Computed values

Within r2SCAN+D3(BJ), rhombohedral Cd₄MgS₄Se in R3m (biaxially strained by +1.6% in the (112̄0) plane) is found to have a strain energy E_s of 3.576 meV/atom and an average in-plane stress (σ_xx + σ_yy)/2 (tensile > 0) of 1.437 GPa.

Within TPSS, MoTe2 in P-6m2 (remark: doubtful: it includes the strain energy of another functional's geometry) is found to have a formation energy from the elements of -0.26 eV/atom. In the lab, MoTe2 (P21/m) shows a formation enthalpy of -84 kJ/mol (powder, 298.15 K, quoted from O'Hare and Hope).

rhombohedral Ag₃AuTeSe in R3 was studied in HSE, where its atomic volume equals 24.3 Å3/atom.

Ga4PN2Sb in Pm was studied in vdW-DF3-opt1, where its atomic volume equals 16.7 Å3/atom.

Cu3Au-type Pt₃In (uniaxially strained by +2.25% along [111]) was studied in GGA-PBEsol, where its lowest optical-branch frequency at the BZ center (negative for an imaginary mode) equals 95.78 cm-1.

Within MGGAC, trigonal Ce₂N₂Te in P3̄m1 is found to have a conduction-band effective mass of 2.29 mₑ.

Within HSEsol, ZrSi2Ge in I4/mmm (on the lattice of ZrGa2Ge) is found to have a calculated electronic band gap of 0.00 eV.

monoclinic lanthanum lutetium tantalum oxide LaLuTa₂O₈ in C2 was studied in HSE, where its calculated electronic band gap equals 5.70 eV.

tetragonal iron aluminum gallium silicide Fe₆AlGaSi₄ in I4/mmm (uniaxially strained by -1.5% along [001]) was studied in r²SCAN, where its atomic volume equals 10.5 Å3/atom.

Within SOGGA, tetragonal In₄P₂AsSb in I4̄ is found to have an atomic volume of 27.9 Å3/atom.

trigonal Al₂PAs in P3m1 (cell parameters taken from Ga₂PAs) was studied in GFN1-xTB (tight binding), where its lowest optical-branch frequency at the BZ center (negative for an imaginary mode) equals 42.38 cm-1.

Within r²SCAN, orthorhombic yttrium cobalt phosphide YCo₂P₂ in Fmmm is found to have an a-axis length of 5.423 Å, a b lattice parameter of 5.425 Å, a lattice parameter c of 9.350 Å, a calculated density of 6.490 g/cc, an average nearest-neighbour interatomic distance of 2.373 Å and a mean separation ⟨d⟩ between cobalt and its 4 closest neighbors of 2.224 Å.

Within r²SCAN, tetragonal Y₂SbSe in P4/mmm (remark: without LO-TO splitting) is found to have a highest optical phonon frequency at Γ of 207 cm-1.

Within r²SCAN, rhombohedral cesium iridium sulfide CsIrS₂ in R3̄m is found to have a ⟨v_F⟩ of 2.618 10⁵ m/s.

Within r²SCAN, hexagonal intermetallic ZrCu₂Sn in P6₃/mmc is found to have a DOS near E_F (about ±0.2 eV) of 0.203 states/eV per atom.

Within GGA-PBEsol, tetragonal rubidium magnesium antimonide RbMgSb in P4/nmm is found to have an atomic volume of 33.3 Å3/atom.